compound; space group; case; theory; remark; result; measured
YAgSn; P63mc; -; DFT-r2SCAN; -; "ρ 7.34 g cm⁻³; decomposition energy ΔEd (compound minus competing phases) -80 meV/atom; energy of cohesion 4.08 eV atom⁻¹; electronic density of states at the Fermi level N(EF) 0.12 per eV per atom"; -
SrAu₃Ge (strontium gold germanide); P4/nmm; -; DFT-r2SCAN; -; atomic volume 22.1 Å³/atom; volume 21.52 Å³/atom (110 K, diffraction)
Ti-Nb-Mo compound Ti₂Nb₃Mo₄; P-3m1; (11-22) slab; DFT-r2SCAN; -; surface energy σ 2.76 J/m²; -
Y₄MgS₂ (yttrium magnesium sulfide); Cmcm; -; DFT-PBEsol; -; K0 68 GPa; -
Ir₂Si (iridium silicide); Pnma; (112) slab; DFT (LDA); -; surface energy σ 2.54 J/m²; -
Ho2FeAl8; P4/mmm; -; DFT-r2SCAN; -; atomic volume 17.8 Å³/atom; -
Ba₂La₂O₅ (barium lanthanum oxide); Pnma; (101) slab; DFT-r2SCAN; -; surface energy σ 0.73 J/m²; -
MoSeS; P-3m1; -; r²SCAN+rVV10; -; atomic volume 19.5 Å³/atom; -
La-Ni-Al compound La₃Ni₆Al₂; Im-3m; -; DFT-r2SCAN; -; formation energy -0.38 eV atom⁻¹; -
Be2SnSiAs4; I-4; (100) surface; r²SCAN+rVV10; -; surface energy σ 1.10 J/m²; -
BaGd₂Te₄ (barium gadolinium telluride); Pnma; -; DFT-r2SCAN; the magnetic order is undecided; total magnetic moment per atom 0.00 μB per atom; -
CaBiO₂Cl; P2₁/m; -; r²SCAN+rVV10; -; "ρ 5.42 g cm⁻³; decomposition energy ΔEd (compound minus competing phases) -56 meV/atom; energy of cohesion 4.62 eV atom⁻¹"; -
Zr₅Sn₃N (zirconium tin nitride); P6₃/mcm; (10-10) slab; DFT-r2SCAN; -; surface energy σ 1.47 J/m²; -
Zr3PdGa3; C2/m; -; DFT-r2SCAN; -; K0 131 GPa; -
ordered ZrSe₁.₅S₁.₅; Pm; -; r²SCAN+D4; -; atomic volume 22.7 Å³/atom; -
K₂Ni(NO₃)₄; Cc; -; r²SCAN+rVV10; -; calculated Eg 3.14 eV; -